Computed values

Within HSE06, Ba(N3)2 (space group P21/m) is found to have an a of 5.477 angstrom, a lattice constant b of 4.400 angstrom, a lattice parameter c of 9.707 angstrom and a β angle of 99.12 degrees. In experiments on it, a = 5.448, b = 4.399, c = 9.613 Å (single crystal, single-crystal X-ray diffraction, on the paper's own axes).